Computed values

Task: estimate the DFT (r2SCAN) result for CdI2-type vanadium(II) chloride (P-3m1, no. 164).
Answer: spin moment of V 2.45 μB

Task: estimate the r2SCAN+D4 result for Magnéli phase O₉V₅ (P-1, no. 2).
Answer: spin moment of V 1.28 μB

In the lab, GaV4S8 (rhombohedral lacunar spinel, R3m) shows an ordered moment of 0.22 μB (for V, 1.5 K, powder neutron diffraction).
Task: estimate the DFT (PBE) result for GaV4S8 (F-43m).
Answer: spin moment of V 0.70 μB

Task: estimate the MS2 result for O3-LiO₂V.
Answer: spin moment of V 1.41 μB

Task: estimate the revPBE result for Ru₂VSi (ruthenium vanadium silicide) (Fm-3m, no. 225).
Answer: spin moment of V 0.85 μB

Task: estimate the DFT (PBEsol) result for Heusler Co₂GaV.
Answer: spin moment of V 0.23 μB

Task: estimate the AM05 result for rock-salt vanadium nitride.
Answer: spin moment of V 0.00 μB

Task: estimate the revPBE+D3 result for vanadium (Im-3m, no. 229).
Answer: spin moment of V 0.00 μB

Task: estimate the revPBE+D3 result for BaV₆O₁₁ (barium vanadium oxide) (P6₃/mmc, no. 194).
Answer: spin moment of V 1.30 μB

Q: What does DFT (PBE) give for A15 V3Sn (Pm-3n)?
A: The spin moment of V is 0.00 μB.

Q: What does BLYP give for A15 vanadium-gallium?
A: The spin moment of V is 0.12 μB.

Q: What does rVV10 give for α-VIr (Cmmm)?
A: The spin moment of V is 0.00 μB.

Q: What does r2SCANh give for KV₄O₁₀ (potassium vanadium oxide) (Cmcm, no. 63)?
A: The spin moment of V is 0.29 μB.

When V2O3 (R-3c) is measured, the ordered moment is 1.2 μB (for V).
Q: What does r2SCANh give for corundum-type vanadium sesquioxide?
A: The spin moment of V is 1.45 μB.

Q: What does r2SCAN0 give for NaV₂O₄ (sodium vanadium oxide) (C2/c, no. 15)?
A: The spin moment of V is 1.17 μB.

Task: estimate the OFR2 result for VAu2 (Cmcm).
Answer: spin moment of V 1.96 μB